{"compound": "tetragonal Ti3NbNi2", "space_group": "P4/mmm", "method": "PBEsol", "atomic volume [Å³ per atom]": 14.3}
{"compound": "orthorhombic ScPb", "space_group": "Cmcm", "method": "LDA", "atomic volume [Å³ per atom]": 23.5}
{"compound": "cubic Cu5Al", "space_group": "F-43m", "method": "MACE-MPA-0 (machine-learned potential)", "atomic volume [Å³ per atom]": 13.0}
{"compound": "tetragonal CsRbMg2Sb2", "space_group": "P4mm", "method": "PBEsol", "atomic volume [Å³ per atom]": 34.4}
{"compound": "ScSeCl", "space_group": "Pmmn", "method": "r2SCAN+rVV10+SOC", "atomic volume [Å³ per atom]": 24.7}
{"compound": "monoclinic Fr3At2IBr3Cl3", "space_group": "Cm", "method": "PBEsol", "atomic volume [Å³ per atom]": 38.3}
{"compound": "MoCo3Al2", "space_group": "P4/mmm", "method": "SevenNet-l3i5 (machine-learned potential)", "atomic volume [Å³ per atom]": 12.4}
{"compound": "hexagonal Nb4InC2S", "space_group": "P-6m2", "method": "r2SCAN", "atomic volume [Å³ per atom]": 14.8}
{"compound": "rhombohedral Zn5S3Te2", "space_group": "R3m", "method": "PBEsol", "atomic volume [Å³ per atom]": 22.5}
{"compound": "KCu3S2", "space_group": "P-3m1", "method": "PBEsol", "atomic volume [Å³ per atom]": 22.6, "measured": "KCu3S2 (C2/m): volume = 18.23 Å³/atom (diffraction)"}
{"compound": "InGa2P3", "space_group": "I-4m2", "system": "-2.4% biaxial strain in the (001) plane", "method": "MS1", "atomic volume [Å³ per atom]": 21.6}
{"compound": "TiO2(B)", "space_group": "C2/m", "system": "+0.5% uniaxial strain along [001]", "method": "PET-OMAD-S (machine-learned potential)", "atomic volume [Å³ per atom]": 11.8, "measured": "unstrained TiO2 (P42/mnm): volume = 10.41 Å³/atom (diffraction)"}
{"compound": "monoclinic PtS2Cl2", "space_group": "C2/m", "method": "PET-OMAD-S+D3(BJ) (machine-learned potential)", "atomic volume [Å³ per atom]": 19.2}
{"compound": "orthorhombic TiAuZnGa", "space_group": "Pmmm", "method": "PBEsol", "atomic volume [Å³ per atom]": 15.3}
{"compound": "orthorhombic SnS", "space_group": "Pnma", "system": "(001)-plane biaxial strain: -1.5%", "method": "PBEsol", "atomic volume [Å³ per atom]": 23.3, "measured": "unstrained SnS (Pnma): volume = 24.19 Å³/atom (diffraction)"}
{"compound": "tetragonal CaTl2SiSe4", "space_group": "I-42m", "method": "r2SCAN+rVV10", "atomic volume [Å³ per atom]": 27.5}